Simulation summary

| crystal | symmetry | system | method | remark | result | expt. |
|---|---|---|---|---|---|---|
| Mg₅CdO₆ | C2/m | neutral Mg vacancy (site 2 of 3), 24-atom cell, from the pure elements | RPBE | doubtful: it includes the strain energy of another functional's geometry | formation energy 7.07 eV | - |
| wurtzite InN (11-20) surface | P6₃mc | 5.3 Å film | PET-MAD-S 1.6 (machine-learned potential) | - | E_surf 1.53 J/m² | - |
| rutile SnO₂ | P4₂/mnm | - | r2SCAN meta-GGA | - | atomic volume 12.1 Å^3/atom | volume 11.92 Å³/atom (diffraction) |
| LiBO₂ (010) surface | P2₁/c | 6.6 Å film | AM05 | doubtful: it includes the strain energy of another functional's geometry | E_surf 0.66 J/m² | - |
| TiW₃Fe₈ | P3m1 | - | r2SCAN meta-GGA | - | near-Fermi-level density of states (DOS, window half-width ≈ 0.4 eV) 1.309 states/eV per atom | - |
| GaAlP₂ (11-20) surface | P3m1 | 5.8 Å film | PBE+D3(BJ) | doubtful: it includes the strain energy of another functional's geometry | E_surf 1.08 J/m² | - |
| MnCoS₂ (11-20) surface | R-3m | 5.3 Å film | DFT (PBEsol) | - | magnetic moment per atom 1.17 Bohr magnetons per atom | - |
| rock-salt ZnO | Fm-3m | - | DFT (PBEsol) | - | G_VRH 69.18 GPa; Young's modulus (Voigt–Reuss–Hill average) 184.8 GPa; elastic tensor component C11 255.0 GPa; elastic tensor component C12 153.3 GPa; elastic tensor component C44 84.97 GPa; isotropic Poisson ratio (VRH) 0.336 | ZnO (P63mc): Young's modulus 123.5 GPa (ceramic, pore-free); ZnO (zincite, P63mc): shear modulus 44.2 GPa (polycrystal, 298 K, 99% dense, ultrasonic interferometry), Poisson's ratio 0.357 |
| ZrAl₃ | C2/m | Cd-for-Al substitution (site 3 of 3), 1 in 24 | MACE-MPA-0 (machine-learned potential) | - | substitutional energy 0.78 eV | - |
| Pt₃ZnS₅O | Amm2 | - | SevenNet-0 (machine-learned potential) | - | atomic volume 18.1 Å^3/atom | - |
| W₃MoS₈ | Pmm2 | neutral antisite Mo on the W sublattice (site 1 of 3), 24-atom cell | PBE+D3(BJ) | - | calculated largest energy gap near the Fermi level 0.795 eV; calculated E_LUMO − E_HOMO 0.795 eV | Mo0.25W0.75S2 (alloy, P63/mmc): optical gap 1.9 eV (1 layer, reflectance contrast at room temperature) |
| CoAl | - | (001)-cut slab, about 12 Å thick (on the ordered crystal's own axes), with Ti for the outermost Al | r2SCAN meta-GGA | - | near-Fermi-level density of states (DOS, window half-width ≈ 0.2 eV) 0.850 states/eV per atom | - |
| NbRuCoAl | P4mm | - | PW91 | doubtful: it includes the strain energy of another functional's geometry | ΔE_f -0.42 eV atom⁻¹ | - |
| CdHg₃I₅Br₃ | Pmm2 | - | PBE+D3(BJ) | - | ρ_calc 5.844 g/cm^3; average nearest-neighbour interatomic distance 2.743 angstrom; unit-cell edge length a 4.321 angstrom; cell parameter along the b axis 8.702 angstrom; cell length c 12.00 angstrom; I–neighbour distance averaged over the 2 closest atoms 2.816 angstrom | - |
| Pb₂AlNbO₆ | P4/mmm | neutral Al vacancy, 40-atom cell | DFT-LDA | - | avg. 1NN radial relaxation around the defect (+ outward, − inward) 0.132 angstrom; maximum displacement of a host atom from its unrelaxed position 0.283 angstrom | - |
| ilmenite-type MnNiO₃ | - | - | DFT (PBE) | not the ground state; doubtful | maximum site-projected spin moment 2.588 μ_B | ordered moment 2.2 μB (for Mn, neutron diffraction) |
| PtCoO₂ | R-3m | neutral Co vacancy, 28-atom cell, from the pure elements | DFT (PBE) | doubtful: it includes the strain energy of another functional's geometry | formation energy 2.18 eV | - |
| AlBAs₂ (11-20) surface | R3m | 12.8 Å film | DFT-LDA | - | E_surf 0.69 J/m² | - |
| Sc₆NiTe₂ | P31m | - | vdW-DF-cx | - | near-Fermi-level density of states (DOS, window half-width ≈ 0.4 eV) 1.092 states/eV per atom | - |
| TaNbAl₆ | C2/m | neutral Al vacancy (next to 8 Al, 3 Nb and 1 Ta), 24-atom cell | DFT (PBEsol) | - | avg. 1NN radial relaxation around the defect (+ outward, − inward) -0.053 angstrom; maximum displacement of a host atom from its unrelaxed position 0.139 angstrom | - |
| CdZnV₂O₇ | C2 | - | DFT (PBE) | doubtful | direction-averaged hole mass m_h (harmonic mean) 3.081 m₀ | - |
| rhombohedral Bi₂Se₃ | - | isolated sheet, 2 layers | PBEsol+D3(BJ) | - | electron affinity 4.94 eV | - |
| Ge₃Si₇ | Imm2 | - | DFT (PBEsol) | - | unit-cell edge length a 3.889 angstrom; cell parameter along the b axis 3.891 angstrom; cell length c 27.45 angstrom | - |
| Cd₃SSe₂ | P-3m1 | Ga-for-Cd substitution (next to 6 Se), 1 in 12 | SCAN | - | near-Fermi-level density of states (DOS, window half-width ≈ 0.4 eV) 0.073 states/eV per atom | - |